Compound & Symmetry & System & Functional & Remark & Result & observed \\
\hline
F$_{6}$NiZn & R$\bar{3}$, #148 & - & r2SCAN & - & shear modulus 37 GPa; modulus of elasticity 87 GPa & - \\
half-Heusler GePtTi & - & - & r2SCAN & - & volume per atom 17.5 Å3/atom & - \\
B$_{2}$Cu$_{2}$S$_{5}$Zn & P2$_{1}$, #4 & treated as non-magnetic & r2SCAN & - & volume per atom 15.7 Å3/atom & - \\
S$_{3}$Se$_{9}$Zr$_{4}$ & Pm, #6 & - & r2SCAN+rVV10 & - & magnetic moment per atom 0.00 Bohr magnetons per atom & - \\
CaCdS$_{2}$ & P3m1, #156 & - & HSEsol & - & E$_{form}$ -1.45 eV/atom & - \\
FeMg$_{2}$O$_{4}$ & C2/c, #15 & - & r2SCAN+U & - & volume per atom 10.5 Å3/atom & - \\
Er2Ti2ReSi3 & I4/m & - & r2SCAN & - & D$_{calc}$ 8.27 g/cc; electronic DOS g(E$_{F}$) 0.401 per eV per atom & - \\
Pd$_{3}$Sb$_{4}$Y$_{4}$ & P$\bar{4}$3m, #215 & - & PBE & - & D$_{calc}$ 6.96 g/cc; formation energy ΔE$_{cp}$ relative to the most competing phases 24 meV/atom; cohesive energy per atom 4.63 eV/atom; electronic DOS g(E$_{F}$) 0.121 per eV per atom & - \\
TcV & Fd$\bar{3}$m, #227 & - & r2SCAN & - & highest magnetic moment on any atom 0.91 μB; saturation magnetic polarisation J$_{s}$ 0.00 T; Fermi-level spin polarization magnitude 0.0 %; energy of the lowest non-ferromagnetic order relative to the ferromagnetic state -16 meV per magnetic atom & - \\
Zr6CoBi2 & P-62m & - & r2SCAN & - & E$_{form}$ -0.40 eV/atom & - \\
C$_{6}$GdRh & R$\bar{3}$m, #166 & - & r2SCAN & - & D$_{calc}$ 5.91 g/cc; formation energy ΔE$_{cp}$ relative to the most competing phases 27 meV/atom; cohesive energy per atom 7.07 eV/atom; electronic DOS g(E$_{F}$) 0.20 per eV per atom & - \\
tetragonal SrLaCrO₄ & I4mm & - & r2SCAN & - & magnetic moment per atom 0.00 Bohr magnetons per atom & - \\
LiCrO2 & C2/m & - & r2SCAN+U & - & volume per atom 8.5 Å3/atom & LiCrO2 (R-3m): volume = 8.76 Å³/atom (diffraction) \\
B$_{3}$Ca$_{2}$H$_{13}$ & P1, #1 & gap: HSE06 & the Bethe-Salpeter equation (on r2SCAN's bands, from HSE06's gap) & - & optical gap (first bright exciton, based on the HSE06 fundamental gap) 3.54 eV & - \\
dicalcium aluminosilicate (Ca$_{2}$Al$_{2}$SiO$_{7}$) & P2$_{1}$, #4 & - & G0W0 with the Bethe-Salpeter equation (from r2SCAN) & estimated for the indirect exciton, with the direct one at 6.99 eV & computed E$_{g}$^opt (G0W0+BSE) 6.61 eV & Ca2Al2SiO7 (tetragonal, P-421m): optical gap = 5.74 eV (powder, host absorption edge, undoped, diffuse reflectance) \\
AgO$_{8}$TlW$_{2}$ & P$\bar{1}$, #2 & - & r2SCAN & - & D$_{calc}$ 8.56 g/cc; formation energy ΔE$_{cp}$ relative to the most competing phases 20 meV/atom; cohesive energy per atom 5.35 eV/atom & - \\
AgF$_{6}$Tl & R$\bar{3}$, #148 & - & r2SCAN & - & D$_{calc}$ 6.13 g/cc; formation energy ΔE$_{cp}$ relative to the most competing phases 47 meV/atom; cohesive energy per atom 2.82 eV/atom & - \\
B$_{4}$EuRu$_{4}$ & P4$_{2}$/n, #86 & - & PBE & - & E$_{form}$ -0.41 eV/atom & - \\
As$_{4}$Cu$_{3}$La$_{3}$ & I$\bar{4}$3d, #220 & - & r2SCAN & - & D$_{calc}$ 7.16 g/cc; cohesive energy per atom 4.53 eV/atom & - \\
BeClH & C222$_{1}$, #20 & orbitals: Be Cl H & r2SCAN+rVV10 & - & proportion of beryllium s states at the bottom of the conduction band of a free-standing single layer 10 %; Be p-projected share of the lowest unoccupied states of the isolated monolayer 68 %; proportion of chlorine s states at the bottom of the conduction band of a free-standing single layer 12 %; Cl p-projected share of the lowest unoccupied states of the isolated monolayer 3 %; proportion of hydrogen s states at the bottom of the conduction band of a free-standing single layer 1 % & - \\
Cl$_{8}$Fe$_{2}$O$_{2}$Tl$_{7}$ & Immm, #71 & - & r2SCAN & - & volume per atom 24.1 Å3/atom & - \\
Ti2OCl & P-3m1 & - & r2SCAN+rVV10 & - & magnetic moment per atom 0.00 Bohr magnetons per atom & - \\
Ac3SbSe3 & C2 & - & r2SCAN+rVV10 & - & magnetic moment per atom 0.00 Bohr magnetons per atom & - \\
cesium tetraiodogallate (CsGaI$_{4}$) & F$\bar{4}$3m, #216 & - & r2SCAN+rVV10 & - & D$_{calc}$ 3.13 g/cc; formation energy ΔE$_{cp}$ relative to the most competing phases 137 meV/atom; cohesive energy per atom 2.51 eV/atom & - \\